Simulation summary

[PBEsol] NaSbSeTe in R3m, neutral Sb_Na center, 28 atoms/cell: computed widest gap in the density of states around EF = 0.677 eV, computed E_LUMO − E_HOMO = 0.000 eV
[PBE] cobalt nickel silicide (CoNi4Si10) in C2/m, (001) slab, 8.1 Å thick film: DOS near EF (about ±0.2 eV) = 0.392 states/eV per atom
[PBE] Sn2SiGe5 in P3m1: ΔHf = 0.07 eV per atom
[PBE] indium aluminum phosphide (In5AlP6) in P-4m2: computed widest gap in the density of states around EF = 1.015 eV, computed E_LUMO − E_HOMO = 1.015 eV
[PET-OMat-S (machine-learned potential)] manganese iron germanide (MnFeGe4) in I422 (remark: without LO-TO splitting): highest optical phonon frequency at Γ = 301 cm^-1
[PBEsol] Cr-Co compound CrCo2 in I4/mmm: a = 2.441 Å, c-axis lattice parameter = 10.32 Å, density = 9.172 g/cm3, average nearest-neighbour interatomic distance = 2.435 Å, closest atom–atom distance = 2.435 Å
[PBE] zinc bismuth selenide (ZnBi2Se4), 2D sheet: VBM depth below vacuum = 5.53 eV
[PBE0] manganese zinc telluride (MnZn2Te3) in Cm, Bi_Te center (next to 2 Mn and 2 Zn), 1 in every 18 substituted: computed widest gap in the density of states around EF = 1.227 eV, computed E_LUMO − E_HOMO = 1.126 eV, total spin moment ms of the cell = 1 μ_B, max. atomic spin moment ms = 4.449 μ_B
[PBEsol] Sb4S3Te3, I substituting for Te (site 1 of 3) in a sheet, 1 in 6 (remark: doubtful): electron work function = 4.91 eV
[PBE0@PBE] GaS in R-3m, sheet, 1 layer: computed E_gap = 4.06 eV; vs lab value: GaS (3-layer polytype, R-3m): band gap 2.55 eV (film, room-temperature photoluminescence)
[PBEsol] MnP-type PtSi(010) surface, 3.6 Å thick film: DOS near EF (about ±0.2 eV) = 0.629 states/eV per atom
[PBEsol] HfNbCN in R3m, neutral Hf-on-Nb antisite, 28-atom cell, from the pure elements: formation energy = -1.11 eV
[PBEsol] Sn2Sb2Te5 in Cm, (010) surface, 6.2 Å film: average nearest-neighbour interatomic distance = 2.842 Å, film thickness t from the outermost nuclear positions = 3.856 Å, closest atom–atom distance = 2.755 Å
[PBE+U] cobalt fluoride (CoF3) in R-3c, (10-10) slab, 5.9 Å thick film (remark: not the ground state): electron affinity (EA) = 6.52 eV
[PBE] HfSSe in P3m1 (remark: doubtful: it includes the strain energy of another functional's geometry): ΔHf = -1.48 eV per atom
[r2SCAN] hafnium cobalt nickel silicide (HfCoNiSi2) in C2/m, (010) slab, 5.5 Å thick film: average nearest-neighbour interatomic distance = 2.313 Å, film thickness t from the outermost nuclear positions = 4.122 Å, closest atom–atom distance = 2.163 Å
[PBE] Na3HF2 in C2/m, (100) surface, 5.0 Å film: specific surface energy = 0.53 J m⁻²
[PBE] manganese platinum antimonide (MnPtSb), (110)-oriented film, ca. 11 Å thick, outermost manganese exchanged for rhenium: average nearest-neighbour interatomic distance = 2.646 Å, z_max − z_min of the atomic positions = 9.259 Å, nearest-neighbour separation between a substitutional atom and the host film = 2.556 Å
[r2SCAN] molybdenum germanide (MoGe2) in Pnma, (010) slab, 3.5 Å thick film (remark: doubtful: it includes the strain energy of another functional's geometry): specific surface energy = 1.74 J m⁻²
[HSE06@PBE] SrCl2 in Pnnm, (100) surface, 13.2 Å film: VBM depth below vacuum = 8.48 eV
[rigid-ion Morse (force field)] anatase TiO2(110) surface, 5.3 Å thick film: specific surface energy = 1.98 J m⁻²; vs lab value: TiO2 (anatase, I41/amd): mean surface energy 0.7 J/m²
[r2SCAN] SbPbAsO6(11-20) surface in P312, 7.8 Å thick film: specific surface energy = 0.99 J m⁻²
[PBE] Pt3Au2Cu in C2/m, (100) surface, 12.7 Å film: computed E_gap = 0.00 eV
[PBE] WSSe, 2D sheet, biaxial strain ε∥ = -1%: computed widest gap in the density of states around EF = 1.760 eV, computed E_LUMO − E_HOMO = 1.760 eV